Calculated properties

formula	symmetry	system	functional	volume per atom [Å3/atom]	experimental value
Mg$_{2}$PtTe$_{2}$I$_{4}$	P$\bar{3}$m1	-	vdW-DF3-opt2	31	-
BeAlB$_{2}$	Cmcm	-	LDA	8	-
CaPbLaF$_{7}$	Imm2	-	r2SCAN	14	-
KCdScTe$_{3}$	Cmcm	-	r2SCAN	33	-
beta-scandium(III) iodate	-	-	BEEF-vdW	17	Sc(IO3)3 (R-3): volume = 14.67 Å³/atom (diffraction)
Tl2SeO3	C2/m	-	r2SCAN+rVV10	20	-
Cs$_{2}$Hg$_{3}$S$_{4}$	Ibam	-	r2SCAN+rVV10	29	volume = 29.19 Å³/atom (293 K, diffraction)
LaRh$_{2}$B$_{2}$C	I4/mmm	-	r2SCAN	13	-
Li$_{2}$WO$_{4}$·H$_{2}$O	P2$_{1}$	-	PBEsol	12	-
Ba$_{4}$PtHg$_{3}$	P4/mmm	-	r2SCAN+rVV10	33	-
ZrFeAl$_{5}$	P4/mmm	-	r2SCAN	16	-
CrB-type ThPt	-	-	r2SCAN	25	-
Li$_{6}$Au$_{3}$In$_{2}$Sb	I$\bar{4}$m2	-	r2SCAN	17	-
Tl$_{2}$CuNbSe$_{4}$	C2	-	HSE06	30	-
FeSbTe	P21/c	-	r2SCAN	21	-
stannic selenite	P$\bar{3}$	-	r2SCAN	15	-
KIrSe$_{2}$	R$\bar{3}$m	-	r2SCAN	23	-
YbPd$_{3}$S$_{4}$	Pm$\bar{3}$n	-	r2SCAN	18	-
PbSb$_{2}$Te$_{4}$	R$\bar{3}$m	-	r2SCAN+rVV10	33	-
Ca$_{5}$Sb$_{6}$P$_{2}$	C2/m	-	r2SCAN	30	-
LiHfCu4	F-43m	-	r2SCAN	14	-
TbHg$_{3}$	P6$_{3}$/mmc	-	r2SCAN	23	-
Zr$_{3}$Zn	P4/mmm	treated as non-magnetic	r2SCAN	21	-
WNi$_{4}$P$_{16}$	C2/c	-	r2SCAN	14	-
TaI$_{2}$ClF$_{6}$	C2/c	-	r2SCAN	24	-
zinc(II) oxalate	P2$_{1}$/c	-	r2SCAN+D4	10	-
CaCd$_{3}$In$_{4}$	P4/mmm	-	PBE	26	-
TiGa$_{2}$Ge	I$\bar{4}$m2	-	r2SCAN	16	-
TiTaSe4	P2/m	-	optB86b-vdW	22	-
Cs$_{2}$BaCdSb$_{2}$	Pmc2$_{1}$	-	r2SCAN+rVV10	39	-
lithiated spinel lithium cobalt dioxide	-	-	r2SCAN+U	8	LiCoO2 (R-3m): volume = 8.04 Å³/atom (298 K, diffraction)
Hf$_{3}$Te$_{2}$	I4/mmm	-	r2SCAN+rVV10	25	-